- PdPtS2 [Pmmm, no. 47]: DFT-r2SCAN volume 18.8 Å3/atom
- CsLi2As [R-3m]: DFT-PBEsol volume 26.5 Å3/atom
- KTlInTaSe4 [I222, no. 23]: rev-vdW-DF2 volume 30.7 Å3/atom
- KNaS [P4/nmm, no. 129]: DFT-HSE06 volume 28.2 Å3/atom
- ScPd2Ga [P63/mmc, no. 194]: r²SCAN+D3(BJ)-ATM volume 16.8 Å3/atom; vs experimental value: ScPd2Ga (Fm-3m): volume = 15.97 Å³/atom (diffraction)
- MgMoSe4 [P2/c]: PET-OMat-S (machine-learned potential) volume 23.9 Å3/atom
- NbRh2 [P63/mmc, no. 194]: DFT (LDA) volume 14.6 Å3/atom
- HfMoInN [P-3m1, no. 164]: DFT-r2SCAN volume 15.8 Å3/atom
- 2H-tungsten(IV) selenide [P63/mmc, no. 194]: DFT (LDA) volume 19.5 Å3/atom; vs experimental value: volume = 20.26 Å³/atom (diffraction)
- GaAl3N3P [Cm, no. 8], biaxially strained by -1.5% in the (010) plane: DFT (LDA) volume 12.3 Å3/atom
- Sr3AlIn2 [P4/mmm]: DFT-r2SCAN volume 32.5 Å3/atom
- BaSr2Pb3S6 [C2/m, no. 12]: PET-MAD-S 1.6 (machine-learned potential) volume 28.2 Å3/atom
- titanium(IV) sulfide [P63mc, no. 186], biaxially strained by +0.8% in the (0001) plane: HSE06+D3(BJ) volume 18.5 Å3/atom; vs experimental value: unstrained TiS2 (C2/m): volume = 39.12 Å³/atom (diffraction)
- NiCu4 [I4/m, no. 87], biaxially strained by -1.2% in the (001) plane: DFT-HSE06 volume 11.5 Å3/atom
- silver indium diselenide [R-3m, no. 166], [1-100] axis strained uniaxially by -0.75%: HSEsol volume 21.7 Å3/atom; vs experimental value: unstrained AgInSe2 (I-42d): volume = 27.00 Å³/atom (diffraction)
- As3PSe6 [Pm, no. 6]: rVV10 volume 24.5 Å3/atom
- BaCa4Te5 [C2/m, no. 12], biaxially strained by -3% in the (001) plane: DFT-PBEsol volume 31.9 Å3/atom
- BaMgAu2 [R-3m, no. 166]: r²SCAN+rVV10+SOC volume 26.2 Å3/atom
- CaAg2Te2 [P-3m1, no. 164]: mBEEF volume 27.7 Å3/atom
- Ba4B2O6BrCl [P3m1, no. 156]: DFT-HSE06 volume 20.6 Å3/atom
- cubic Hf3N4 [I-43d], +1.5% uniaxial strain along [110]: DFT-r2SCAN volume 10.9 Å3/atom; vs experimental value: unstrained Hf3N4 (I-43d): volume = 10.75 Å³/atom (diffraction)
- wurtzite AlN [P63mc], -0.75% biaxial strain in the (11-20) plane: DFT-PBEsol volume 10.4 Å3/atom; vs experimental value: unstrained AlN (P63mc): volume = 10.43 Å³/atom (diffraction)
- Cd3Pt4Ga [I4/mmm, no. 139]: DFT-r2SCAN volume 16.4 Å3/atom
- Ir5Ni [P4/mmm]: OFR2 volume 13.5 Å3/atom